DFT results

| Compound | Space group | System | Method | Remark | Result | measured |
|---|---|---|---|---|---|---|
| MnP-type PtGe | Pnma | -1.5% biaxial strain in the (001) plane | r2SCAN meta-GGA | - | lowest optical phonon at the zone centre (negative if imaginary) 47.83 cm⁻¹ | - |
| CrB-type NbB | - | +1.6% biaxial strain in the (001) plane | r2SCAN meta-GGA | - | volume 11.7 Å³ per atom | unstrained NbB (Cmcm): volume = 11.39 Å³/atom (diffraction) |
| trigonal PdAuIn$_{2}$ | P$\bar{3}$m1 | +3% biaxial strain in the (0001) plane, other dimensions held | r2SCAN meta-GGA | without LO-TO splitting | highest zone-center phonon 180 cm⁻¹ | - |
| tetragonal TiRh$_{4}$ | I4/mmm | - | DFT-LDA | - | theoretical band gap 0.00 eV | - |
| 3C-SiC | F$\bar{4}$3m | - | r2SCAN meta-GGA | - | shear modulus (Hill average) 204.6 GPa; Young's modulus (Hill average) 471.9 GPa; energy relative to the P63mc structure -0.04 meV/atom; Poisson's ratio (Hill average) 0.154; Vickers hardness (empirical estimate) 30.89 GPa | shear modulus = 168 GPa (β, ZnS type), Young's modulus = 400 GPa (β, ceramic), Poisson's ratio = 0.17 (3C, 298 K, isotropic aggregate average from single-crystal elastic constants), Vickers hardness = 34 GPa |
| tetragonal Zn$_{5}$Cu$_{4}$ | I4/mmm | at 12 GPa | r2SCAN meta-GGA | - | theoretical band gap 0.00 eV | - |
| rhombohedral Eu$_{3}$MgSe$_{2}$Te$_{2}$ | R3m | - | PET-OMat-S (machine-learned potential) | - | elastic constant C44 29.58 GPa; Poisson's ratio (Hill average) 0.266; longitudinal speed of sound in a polycrystal 3.387 km/s; transverse speed of sound in a polycrystal 1.912 km/s; elastic Debye temperature 204.1 K | - |
| orthorhombic Sr$_{2}$Mg$_{2}$HfScAu$_{4}$ | C222 | - | r2SCAN meta-GGA | - | formation energy -0.57 eV per atom | - |